Compound & Space group & System & Theory & Remark & Result & experimental value \\
\hline
W3Al5 & Pmmm & - & r²SCAN & - & calculated band gap 0.00 eV & - \\
ZrIn2Zn intermetallic & I4/mmm & - & r²SCAN & - & energy of formation -0.24 eV/atom & - \\
Sr4BaN2Se2 & C2/m & - & r2SCAN+D3(BJ) & - & energy of formation -1.40 eV/atom & - \\
ZnNiP & P4/nmm & - & PET-OMat-S (machine-learned potential) & - & shear modulus (Hill average) 48.07 GPa; Young's modulus (Hill average) 127.2 GPa; elastic constant C11 176.9 GPa; elastic constant C12 63.44 GPa; elastic constant C13 96.23 GPa; elastic constant C33 244.4 GPa & - \\
TiO2 (titanium oxide) & C2/m & using the ZrO2 cell parameters & HSE06 & - & calculated band gap 3.44 eV & unstrained TiO2 (I41/amd): band gap = 3.4 eV \\
IrPdIn intermetallic & C2/m & - & PBEsol & - & lowest optical phonon at the zone centre (negative if imaginary) 58.71 cm⁻¹; electron-phonon coupling constant λ 0.361; electrons' mean free path at 300 K 4.768 nm & - \\
Sc3In2AgSe8 (scandium indium silver selenide) & R3m & - & DD-RSH-CAM+SOC & - & calculated smallest direct gap 0.822 eV & - \\
CaMn2P2 (calcium manganese phosphide) & I4/mmm & - & LDA & - & calculated band gap 0.00 eV & - \\
V & Im-3m & ε_[111] = +1.5%, uniaxial & PBEsol & - & volume 13.0 Å³/atom & unstrained V (Im-3m): volume = 13.83 Å³/atom (298 K, diffraction) \\
LuPt2Si2 (lutetium platinum silicide) & I4/mmm & - & HSE06 & without LO-TO splitting & top optical phonon 467 cm-1 & - \\
ordered Hf0.25Ti0.75Se2 & P1 & - & rVV10 & doubtful: it includes the strain energy of another functional's geometry & energy of formation -0.95 eV/atom & - \\
NbGa3 & I4/mmm & - & PBEsol & - & density of states within about 0.2 eV of the Fermi level 0.159 states/eV per atom; mean Fermi velocity 3.496 10⁵ m/s; Drude plasma energy (mean over directions) 2.322 eV; Drude plasma energy (in the basal plane) 2.268 eV; Drude plasma energy (along c) 2.427 eV; resistivity times mean free path, ρλ (mean over directions) 43.88 10⁻¹⁶ Ω m² & - \\
1T-NbTe2 & - & ε_[11-20] = +2.25%, uniaxial & vdW-DF-C09 & - & calculated band gap 0.00 eV & unstrained NbTe2 (C2/m): band gap = 0 eV (a metal, no gap) \\
Sr2AgSn3 intermetallic & Cm & - & BEEF-vdW & - & density of states within about 0.2 eV of the Fermi level 0.500 states/eV per atom & - \\
Ag3AsS2Te2 & C2 & on the lattice of Ag3SbS2Te2 & r²SCAN & - & mean distance to the nearest neighbour 2.488 Å; mean distance from the As site to its 2 nearest neighbours 2.241 Å & - \\
GaAl3P3Sb & P3m1 & - & r²SCAN & - & calculated smallest direct gap 0.248 eV & - \\